First-principles data

Within HSE06+D3(BJ), LuGeTe3 [P-31m] is found to have a computed bandgap energy of 0.95 eV.
rhombohedral In₃B₂NAs₄ [R3m, rhombohedral] was studied in r²SCAN, where its lowest zone-centre optic mode frequency (negative when imaginary) equals 34.15 cm⁻¹.
Within PBEsol, tetragonal Ag₂CdSiSe₄ [I4̄2m, tetragonal] is found to have a second-order elastic constant C33 of 72.47 GPa, a second-order elastic constant C44 of 20.26 GPa, a VRH Poisson's ratio of 0.378, a longitudinal sound speed in the polycrystalline material of 3.757 km/s, a polycrystalline transverse sound velocity of 1.663 km/s and an elastic-constant Debye temperature TD of 191.2 K.
hexagonal Rh₃Zn [P6₃/mmc, hexagonal] (fixed Cu₃Zn cell) was studied in r²SCAN, where its mean nearest-neighbour distance equals 2.544 Å and its average distance from the Rh site to its 12 nearest neighbors equals 2.564 Å.
Within PBEsol, tetragonal Mg₃Pt₂Au [P4/mmm, tetragonal] ((110) biaxial strain, ε = +0.75%) is found to have a lowest zone-centre optic mode frequency (negative when imaginary) of 58.65 cm⁻¹.
rhombohedral RbAu₃Si [R3m, rhombohedral] ((112̄0) biaxial strain, ε = +0.5%) was studied in r²SCAN, where its computed smallest direct gap equals 0.247 eV.
rhombohedral Sn₂AsS [R3̄m, rhombohedral] was studied in PBEsol, where its formation enthalpy equals -0.24 eV atom⁻¹.
tetragonal V₂S [P4/nmm, tetragonal] was studied in rVV10, where its cell volume per atom equals 14.7 A^3/atom.
Within PET-OMAD-S (machine-learned potential), hexagonal Ba₂Ge₃Si [P6̄m2, hexagonal] is found to have a compression modulus of 42 GPa.
Within rev-vdW-DF2, monoclinic Al₂SeS [Cm, monoclinic] (remark: without LO-TO splitting) is found to have a highest-frequency Γ mode without LO–TO splitting of 464 cm⁻¹.
Within WC, CuF3 [R-3c] (+2.4% biaxial strain in the (10-10) plane, other dimensions held) (remark: doubtful: the pseudopotential, basis or grid may have caused an error) is found to have a lowest zone-centre optic mode frequency (negative when imaginary) of 128.3 cm⁻¹.
trigonal NaCaLaBr₆ [P3, trigonal] was studied in PBEsol, where its cell volume per atom equals 27.1 A^3/atom.
Within LDA, orthorhombic HfSiGe₂O₈ [Cmmm, orthorhombic] is found to have a hole effective mass mh* harmonically averaged over directions of 1.688 m0.
trigonal InGaSe₂ [P3m1, trigonal] ([112̄0]–[0001] shear strain: +4.5%) was studied in r2SCAN+D3(BJ), where its computed smallest direct gap equals 0.889 eV.
Within HISS, rhombohedral MgLa₂SnO₆ [R3̄, rhombohedral] is found to have a cell volume per atom of 12.7 A^3/atom.
Within rev-vdW-DF2, orthorhombic SnO (tin monoxide) [Pmn2₁, orthorhombic] (remark: doubtful: it relaxed to a cell whose proportions differ from the given one's by over 8%) is found to have a lowest zone-centre optic mode frequency (negative when imaginary) of 87.24 cm⁻¹.
Within PBEsol, tetragonal Ag₂HgSiSe₄ [I4̄2m, tetragonal] ([110]–[001] shear strain: +2.25%) (remark: without LO-TO splitting) is found to have a highest-frequency Γ mode without LO–TO splitting of 395 cm⁻¹.
Within WC, monoclinic Ca₂La₂CuAgP₄ [Cm, monoclinic] is found to have a computed bandgap energy of 0.19 eV.
TaVN [P-3m1] was studied in r²SCAN, where its mass density equals 11.40 g/cm3, its mean nearest-neighbour distance equals 2.094 Å, its a-axis length equals 2.956 Å, its c equals 9.463 Å and its average distance from the V site to its 3 nearest neighbors equals 2.016 Å.
In experiments on unstrained HfSe3 (P21/m), the band gap is 1.02 eV. monoclinic HfSe₃ (hafnium triselenide) [P2₁/m, monoclinic] (-1.5% biaxial (001) strain at constant perpendicular cell length) was studied in MS-B86bl, where its computed bandgap energy equals 0.19 eV.
Li3ScAs2 [P-3m1] (on the lattice of Li3GdAs2) was studied in HSE06, where its lowest zone-centre optic mode frequency (negative when imaginary) equals 103.8 cm⁻¹.
monoclinic SnGe₃S₈ [C2, monoclinic] was studied in r²SCAN, where its cell volume per atom equals 25.4 A^3/atom.
Sr2BN2Cl [R-3m] was studied in BEEF-vdW, where its isotropic shear modulus μ (Hill approximation) equals 17.28 GPa, its polycrystalline Young's modulus (Hill) equals 45.88 GPa, its second-order elastic constant C11 equals 78.15 GPa, its second-order elastic constant C12 equals 34.75 GPa and its second-order elastic constant C13 equals 25.81 GPa.
When unstrained WMoS4 (alloy, P63/mmc) is measured, the band gap is 1.4 eV (photoluminescence at ambient conditions). WMoS4 [P-6m2] (+3% biaxial strain in the (0001) plane) was studied in N12-SX, where its computed bandgap energy equals 0.71 eV.